Simulation summary

We ran DFT (r2SCAN) on ZnHfRuO6 (zinc hafnium ruthenium oxide) (No. 150) and found that its calculated energy gap is 0.00 eV.
We ran DFT (r2SCAN) on WRe2OsC2 (P3m1) and found that its net magnetic moment μ is 0.00 μ_B/atom.
Measurements on Sn (I41/amd) find a cohesive energy of 3.14 eV per atom (0 K). Measurements on Sn (β, I41/amd) find a density of 7298.4 kg/m³ (288 K). We ran r²SCAN+rVV10 on simple cubic Sn and found that its theoretical density is 7.02 g/cm3, its cohesive energy of the solid is 3.37 eV atom⁻¹ and its electronic density of states at the Fermi level N(EF) is 0.534 per eV per atom.
In experiments on ScPO4 (I41/amd), the optical gap is 7.0 eV (single crystal, excitonic). We ran DD-r²SCANH on ScPO4 (No. 88) and found that its calculated energy gap is 7.37 eV.
We ran hybrid DFT (HSE06) on BiZn2Mn2AlTe4 (No. 160) and found that its calculated direct band gap is 1.40 eV.
Experiment gives CuWO4 (P-1) a volume of 11.10 Å³/atom (diffraction). When CuWO4 (I41/a) is calculated with r²SCAN+U, the volume is 11.2 Å3/atom.
We ran DFT (r2SCAN) on Mn13Si3 (P4mm) and found that its volume is 12.5 Å3/atom.
When Heusler Fe2VGe (double counting: fixed, bands: pbesol, kelvin: 600) is calculated with PBEsol+DMFT at 600 K with a fixed double counting, paramagnetic, the DMFT gap in the paramagnetic phase is 0.0 eV, the DMFT mass renormalization is 1.95, the γ per formula unit (DMFT) is 27.0 mJ/(mol K²), the largest long-lived local moment along one axis in paramagnetic DMFT is 0.62 Bohr magnetons and the largest instantaneous local magnetic moment along one axis from DMFT is 1.76 Bohr magnetons.
When intermetallic MoCrRh6 (No. 187) is calculated with r²SCAN+rVV10, the ΔEf is -0.19 eV atom⁻¹.
We ran DFT (r2SCAN) on intermetallic Y8CrCo15 (No. 166) and found that its maximum local magnetic moment is 2.62 Bohr magnetons, its magnetization is 0.58 T, its magnitude of the spin polarization at the Fermi level is 47 % and its FM stabilisation energy against the most favourable competing order is 22 meV per magnetic atom.
When BiNbSb2Te6 (No. 2) is calculated with r²SCAN+rVV10, the maximum local magnetic moment is 0.26 Bohr magnetons, the magnetization is 0.00 T, the magnitude of the spin polarization at the Fermi level is 0.00 % and the FM stabilisation energy against the most favourable competing order is -5 meV per magnetic atom.
We ran r²SCAN+rVV10 on InGaSb2 (C2/m) and found that its volume is 32.1 Å3/atom.